Simulation summary

| formula | space group | system | experiment | functional | remark | result |
|---|---|---|---|---|---|---|
| RbBaP | No. 216 | - | - | BLYP | - | lowest zone-center optical phonon frequency (negative if imaginary) 85.27 cm-1 |
| RbKZnSe | No. 216 | - | - | r²SCAN | - | atomic volume 32.5 Å3/atom |
| SnPb2Si13 | No. 111 | - | - | GGA-PBEsol | - | formation energy 0.19 eV atom⁻¹ |
| TiCrFe2Ir2Al2 | No. 115 | - | - | GGA-PBEsol | not the ground state | calculated density 10.64 g/cc; ⟨dNN⟩ 2.537 Å; a 4.149 Å; length of lattice vector c 5.894 Å; mean Cr-site bond distance (CN = 8) 2.531 Å |
| Ga2TeS | No. 164 | P-3m1-type order, 17% pairs of dissimilar atoms | - | r²SCAN | doubtful: it includes the strain energy of another functional's geometry | formation energy -0.55 eV atom⁻¹ |
| KAgCl3 | R-3c | - | - | r²SCAN | - | formation energy -1.25 eV atom⁻¹ |
| InAl6P7 | No. 160 | [11-20] axis strained uniaxially by -2% | - | r2SCAN+D3(BJ) | - | theoretical lowest direct band-gap energy E_dir 2.390 eV |
| Ta3W2CN4 | No. 156 | - | - | HSE06 | - | DOS within ~0.2 eV of EF 0.187 states/eV per atom |
| SnH3BrClF | No. 62 | - | - | DD-RSH-CAM | - | theoretical band gap 6.32 eV |
| C4Cl4S3 | No. 2 | - | volume = 21.18 Å³/atom (180 K, diffraction) | PET-MAD-S 1.6+D3(BJ) (machine-learned potential) | - | atomic volume 21.0 Å3/atom |
| Au4AgGa | Cmmm | - | - | HSE06 | - | DOS within ~0.2 eV of EF 0.248 states/eV per atom |
| MgMnF6 | No. 149 | - | - | GGA-PBEsol | doubtful: the differences between the cells may be largely numerical noise or rounding | local orbital moment on the most magnetic species -0.024 μ_B |
| Au2Sn3Pb | No. 224 | - | - | GGA-PBEsol | - | atomic volume 25.5 Å3/atom |
| Sr2NiSeO6 | No. 87 | - | - | r²SCAN | not the ground state | me* 1.00 m₀ |
| tetragonal CaTiO3 | - | -4.5% (001) biaxial strain, out-of-plane dimension fixed | - | rigid-ion Morse (force field) | - | strain energy Es 65.12 meV per atom; avg. in-plane stress (+ = tension) -23.21 GPa |
| C12H8AgN5O3 | No. 5 | - | - | vdW-DF | - | hole effective mass mh* harmonically averaged over directions 3.863 m₀ |